Simulation summary

formula  symmetry  case  functional  remark  result  experimental value
CoPd2NiGe4  Pm  +1.5% uniaxial strain along [001], other dimensions held  optB88-vdW  -  calculated E$_{gap}$ 0.0 eV  -
MgLaAlO4  I4mm  -  r2SCAN  -  V/N 12 A^3/atom  -
ordered Cd$_{0.5}$Zn$_{0.5}$O  #156  +1.5% (0001) biaxial strain  r2SCAN  -  length of lattice vector a 3.447 Å; unit-cell edge length c 11.10 Å; density ρ 6.104 g/cm3; mean distance to the closest neighbouring atom 2.048 Å; minimum first-shell coordination distance d$_{min}$ of Zn 1.950 Å; largest Zn–ligand distance in the first coordination shell 2.058 Å  -
Ag$_{2}$CrNiO$_{4}$  #15  -  PBE+U  -  V/N 12 A^3/atom  -
rock salt LaSb  #225  -  r2SCAN  -  V/N 35 A^3/atom  volume 34.17 Å³/atom (diffraction)
FeI2  -  sheet, +1.2% biaxial strain in its plane  HSE03  doubtful: this k-mesh is coarse for a metal  work function Φ 5.3 eV  -
B2 LaAg  -  -  r2SCAN  -  electronic DOS in a window of about ±0.2 eV centered on the Fermi energy 0.844 states/eV per atom; average Fermi velocity 5.283 10⁵ m/s; Voigt–Reuss–Hill shear modulus 19.39 GPa; E$_{VRH}$ 52.06 GPa; C$_{11}$ 75.44 GPa; C$_{12}$ 45.10 GPa  C11 60.3 GPa (270 K, elastic constant measurement), C12 43.2 GPa (270 K, elastic constant measurement)
Au$_{2}$AgSn  #187  +0.8% (0001) biaxial strain  BLYP  -  V/N 25 A^3/atom  -